First-principles data

We ran DFT-PBEsol on WC-type NbN in P-6m2 and found that its formation energy is -1.33 eV per atom. When NbN (phase not stated) is measured, the formation enthalpy is -59 kcal/mol (298 K).

When tetragonal AlNbO₄ in I4̄m2 (ε_biax = +2% in the (001) plane) is calculated with DFT-PBEsol, the energy relative to the unstrained cell is 8.954 meV/atom and the mean in-plane stress, positive in tension is 6.407 GPa.

We ran DFT-HSE06 on trigonal Fe₅Ge in P3̄m1 and found that its volume is 12.6 Å³ per atom.

When triclinic ZrTeSe₂S₂ in P1̄ is calculated with r2SCAN+D3(BJ), the electron effective mass is 0.19 electron masses.

When Ga7P3AsSb3 in R3m is calculated with HSE12+SOC (remark: doubtful: the gap is so narrow that the bands may be crossed or inverted), the theoretical band gap is 0.12 eV.

When monoclinic Al₃PAsSb in Cm is calculated with WC (remark: doubtful: it includes the strain energy of another functional's geometry), the formation energy is -0.37 eV per atom.

We ran OFR2 on L12 TiPd3 in Pm-3m (+3% uniaxial strain along [111]) and found that its volume is 14.8 Å³ per atom. As measured, unstrained TiPd3 (Pm-3m) has a volume of 13.94 Å³/atom (diffraction).

When tetragonal Cu₂InAlS₄ in I4̄2m (uniaxially strained by -4.5% along [001], zero transverse strain) is calculated with HISS (remark: without LO-TO splitting), the highest zone-center phonon is 486 cm⁻¹.

We ran DFT-r2SCAN on AlHCl in I4/mmm (on the lattice of InHCl) and found that its mean distance to the nearest neighbour is 1.862 Å and its mean distance from the Al site to its 5 nearest neighbours is 2.984 Å.

We ran DFT-PBEsol on monoclinic MoNi₂ in C2/c and found that its volume is 11.9 Å³ per atom.

When monoclinic Ta₆C₅ in C2/m is calculated with WC, the theoretical band gap is 0.00 eV.

When Ba2Sn3O8 in C2/m (-1.5% biaxial strain in the (001) plane) is calculated with DFT-r2SCAN, the energy relative to the unstrained cell is 3.095 meV/atom and the mean in-plane stress, positive in tension is -2.062 GPa.

We ran r2SCAN+D3(BJ)-ATM on CuAl3As2Se2 in P-4m2 and found that its hole mass (harmonic mean over directions) is 0.499 m_e.

When tetragonal La₂AlCd in P4/mmm is calculated with PET-OMat-S (machine-learned potential), the bulk modulus is 46 GPa.

When trigonal ScGaAl₂N₄ in P3m1 (uniaxial strain ∥ [0001]: +0.5%) is calculated with DFT-PBEsol (remark: without LO-TO splitting), the highest zone-center phonon is 756 cm⁻¹.

When tetragonal ordered Hf₀.₅Ti₀.₅N in I4₁/amd is calculated with DFT-r2SCAN, the resistivity from phonons at 300 K (in the basal plane) is 25.03 μΩ cm, the resistivity from phonons at 300 K (along c) is 32.95 μΩ cm, the electron-phonon coupling constant λ is 1.023 and the electrons' mean free path at 300 K is 2.731 nm.

When LaAg2GaS4 in I-4 is calculated with DFT-r2SCAN, the lowest optical phonon at the zone centre (negative if imaginary) is 23.36 cm⁻¹.

When rhombohedral Co₂NiCu₃Sn₆ in R3̄ is calculated with MACE-MPA-0 (machine-learned potential), the bulk modulus is 91 GPa.

When monoclinic AgBi₂PO₆ in P2/m is calculated with DFT-r2SCAN (remark: doubtful: the cell and its end members may not have kept one structure), the energy of mixing from AgBi3O6 and AgP3O6 in the P2/m structure is 406.3 meV/atom.

We ran DFT-HSE06 on trigonal Al₆As₅Sb in P3m1 (keeping the Ga₆As₅Sb lattice) and found that its theoretical smallest direct gap is 1.370 eV.

When orthorhombic HfNi₄Ga in Cmmm is calculated with DFT-r2SCAN, the formation energy is -0.42 eV per atom.

When monoclinic Cu₂ZnSiS₄ in Pc (uniaxial strain ∥ [100]: -1%) is calculated with DFT-HSE06, the theoretical smallest direct gap is 3.093 eV, the energy relative to the unstrained cell is 0.808 meV/atom and the uniaxial stress, positive in tension is -1.408 GPa. Experiment gives unstrained Cu2ZnSiS4 (wurtz-stannite, Pmn21) a smallest direct gap of 3.32 eV (300 K).

When Cu2GaAlSe4 in I-4 is calculated with PET-OMAD-S (machine-learned potential), the volume is 21.4 Å³ per atom.

We ran DFT (LDA) on LaPt4Pd in F-43m and found that its volume is 17.4 Å³ per atom.